DFT results

When KIn(TeO3)2 (Pnma) is measured, a = 13.304, b = 5.834, c = 8.251 Å (298 K, diffraction, on the paper's own axes). According to HSE06+D3, KIn(TeO3)2 (Pnma) has a length of lattice vector a of 13.105 angstrom, a b of 5.830 angstrom and a lattice parameter c of 8.069 angstrom.